When Al3PAs2 [P3m1] (at 1 GPa) is calculated with SevenNet-l3i5 (machine-learned potential), the volume is 22 Å³ per atom.
We ran MACE-MPA-0 (machine-learned potential) on Ge$_{5}$SiSn$_{2}$ [R3m] ((0001) in-plane biaxial strain of -3%) and found that its volume is 25 Å³ per atom.
We ran PBE on Ge$_{2}$NbSi$_{2}$Ti [F222] (ε_[010] = -2%, uniaxial) and found that its volume is 15 Å³ per atom.
We ran PET-OMat-S (machine-learned potential) on L12 PtNi3 [Pm-3m] and found that its volume is 12 Å³ per atom.
When intermetallic YScPt$_{2}$Ga$_{10}$ [Pmmm] is calculated with PET-OMat-S (machine-learned potential), the volume is 18 Å³ per atom.
We ran vdW-DF-cx on MoCo2B4 [Immm] (-3% biaxial strain in the (010) plane) and found that its volume is 8 Å³ per atom. Experimentally, unstrained MoCo2B4 (Immm) has a volume of 8.34 Å³/atom (diffraction).
When chromium tungsten oxide (CrWO$_{5}$) [P4/n] is calculated with PBE+U, the volume is 13 Å³ per atom.
When 1T-hafnium diselenide [P-3m1] (under an applied pressure of 3 GPa) is calculated with LDA, the volume is 22 Å³ per atom.
We ran PBE+D3(BJ) on hafnium titanium selenide (HfTi$_{4}$Se$_{10}$) [P-3m1] (ε_[1-100] = -1.5%, uniaxial) and found that its volume is 21 Å³ per atom.
We ran PBEsol on Ba$_{2}$CLi$_{2}$S [P-6m2] and found that its volume is 21 Å³ per atom.
We ran PBE on Nd$_{2}$O$_{2}$Sb [I4/mmm] ((110) in-plane biaxial strain of +1%) (remark: doubtful: the cell may not be fully relaxed) and found that its volume is 22 Å³ per atom.
We ran PBEsol on intermetallic FeCo$_{3}$ [P4/mmm] and found that its volume is 11 Å³ per atom.
When CCaFKO$_{3}$ [P-6m2] is calculated with SevenNet-0+D3(BJ) (machine-learned potential), the volume is 14 Å³ per atom. When CCaFKO3 (P-6m2) is measured, the volume is 14.32 Å³/atom (293 K, diffraction).
When copper indium aluminum oxide (Cu$_{2}$InAlO$_{4}$) [P-3m1] is calculated with PBE+U+D3(BJ), the volume is 12 Å³ per atom.
When Al$_{4}$GaP$_{2}$Sb$_{3}$ [R3m] is calculated with LDA, the volume is 25 Å³ per atom.
We ran PBE+D3 on indium gallium aluminum sulfide (In$_{2}$GaAlS$_{6}$) [R3] and found that its volume is 20 Å³ per atom.